Calculated properties

## La₅Te₄I (space group No. 166)
DFT (r2SCAN) results
incompressibility: 54 GPa

## antiferroelectric orthorhombic PbHfO₃
hybrid DFT (HSE06) results
theoretical electronic band gap: 3.91 eV
lab value: band gap 3.4 eV (perovskite, optical measurement)

## CdIn₄Sb₄S (space group No. 8)
hybrid DFT (HSE06) results
theoretical minimum direct band gap: 0.47 eV

## RuCuGa₂ (space group No. 139)
DFT (r2SCAN) results
volume: 13.3 Å^3/atom